AM05 run on beryllium (P63/mmc), -0.8% biaxial strain in the (0001) plane finished: cell volume per atom = 7.7 Å³ per atom; vs experiment: unstrained Be (P63/mmc): volume 8.11 Å³/atom (diffraction)
r2SCAN meta-GGA run on ordered Hg0.25Cd0.75S0.5Se0.5 (P3m1), +3% biaxial strain in the (0001) plane finished: cell volume per atom = 28.2 Å³ per atom
DFT (PBEsol) run on B2 RhMg finished: cell volume per atom = 14.7 Å³ per atom; vs experiment: volume 14.88 Å³/atom (diffraction)
MACE-MPA-0 (machine-learned potential) run on Li3InO2 (Cmme) (remark: doubtful: it relaxed to a cell whose proportions differ from the given one's by over 8%) finished: cell volume per atom = 15.1 Å³ per atom